With PBEsol, we obtain for HgZn4S3Se2 in Imm2 a V/N of 21.6 Å³/atom.
With PET-OMat-S (machine-learned potential), we obtain for Mn7Pd9 in I4/mmm (at 6 GPa) (remark: not the ground state) a V/N of 14.5 Å³/atom.
With HSE12, we obtain for CsKPdSi2 (cesium potassium palladium silicide) in P-6m2 a V/N of 41.6 Å³/atom.
With PBEsol, we obtain for AlSb (aluminum antimonide) in Cmcm a V/N of 22.9 Å³/atom. In experiments on AlSb (F-43m), the volume is 28.86 Å³/atom (diffraction).